DFT results

* ordered Zn$_{0.75}$Cd$_{0.25}$O (Pm$\bar{3}$m): vdW-DF3-opt2 cell volume per atom 10.9 Å³/atom
* Cs$_{3}$H$_{2}$F (Immm): PBE0-1/3+SOC calculated E$_{g}$^dir 5.115 eV
* HgB2Si8N8 (P-3m1): r2SCAN+D3(BJ) density of states within about 0.4 eV of the Fermi energy 0.426 states/eV per atom, ω$_{max}$(Γ) of the simulation cell 1219 cm⁻¹
* Cd3HgS2Te2 (P3m1), at 6 GPa: hybrid DFT (HSE06) unit-cell edge length a 4.247 Å, c-axis length 14.00 Å, calculated density 6.512 g cm⁻³, mean nearest-neighbor separation 2.546 Å, average of the 4 shortest interatomic distances from the Hg site 2.652 Å
* La$_{3}$YPSbBi$_{2}$ (Pm): optB88-vdW density of states within about 0.4 eV of the Fermi energy 0.216 states/eV per atom
* Cu2GaBTe4 (I-4): DFT (r2SCAN) (remark: doubtful) static dielectric constant 12.6
* In$_{2}$GaPSb$_{2}$ (P$\bar{4}$m2): AM05 cell volume per atom 29.6 Å³/atom
* Mg$_{2}$SiGeP$_{4}$ (I$\bar{4}$): PET-OMat-S (machine-learned potential) (remark: without LO-TO splitting) highest optical phonon frequency at Γ 450 cm⁻¹
* Li$_{2}$GaAlSe$_{2}$S$_{2}$ (C2): MACE-MPA-0 (machine-learned potential) formation energy from the elements -1.06 eV per atom
* Zr$_{2}$SnPtSe$_{8}$ (P3m1): r2SCAN+D3(BJ) wavenumber of the lowest-lying optical phonon at the Brillouin zone centre (negative if imaginary) 16.57 cm⁻¹
* Ba$_{2}$SeH$_{2}$ (I4/mmm), +1% biaxial strain in the (100) plane, other dimensions held: hybrid DFT (HSE06) calculated bandgap energy 2.89 eV
* GdSbO$_{4}$ (P2/c): TASK highest spin magnetic moment among all atomic sites 6.747 μB
* MgZr2Ta (Cmmm): DFT (r2SCAN) cell volume per atom 21.6 Å³/atom
* NbVFe (Imma): hybrid DFT (HSE06) bulk elastic modulus 238 GPa
* kawazulite (Bi$_{2}$Te$_{2}$Se), +5.4% shear strain between [11-20] and [1-100]: HSE06+D3(BJ) wavenumber of the lowest-lying optical phonon at the Brillouin zone centre (negative if imaginary) 38.59 cm⁻¹
* Pt$_{10}$CuNi (Imm2): DFT (r2SCAN) density of states within about 0.4 eV of the Fermi energy 1.248 states/eV per atom, spin polarization ratio near the Fermi energy -21.24 %, highest spin magnetic moment among all atomic sites 1.139 μB
* Y2NiCu (Amm2): SCAN+rVV10 density of states within about 0.2 eV of the Fermi energy 0.629 states/eV per atom, mean carrier speed at the Fermi energy 4.292 10⁵ m/s
* PbCd$_{2}$S$_{3}$ (Imm2): hybrid DFT (HSE06) calculated bandgap energy 2.52 eV
* TaGeSi (C2/m): HISS density of states within about 0.2 eV of the Fermi energy 0.212 states/eV per atom
* Sn2Si2CGe3 (Pmm2): HISS calculated bandgap energy 0.00 eV
* iron mononitride (I4/mmm): SevenNet-l3i5 (machine-learned potential) ω$_{max}$(Γ) of the simulation cell 223.9 cm⁻¹
* Ag2CdSiS4 (Pmn21): B1WC calculated E$_{g}$^dir 2.130 eV; vs experiment: band gap 2.56 eV (powder, diffuse reflectance)
* Sr$_{3}$InO (Pm$\bar{3}$m), +1% biaxial strain in the (001) plane: rev-vdW-DF2 cell volume per atom 28.2 Å³/atom
* Ba$_{3}$Sr$_{3}$AsP$_{2}$Br$_{3}$ (Cm): DFT (r2SCAN) one-third of the trace of the high-frequency dielectric tensor 5.059, n$_{avg}$ (long-wavelength limit, mean over directions) 2.249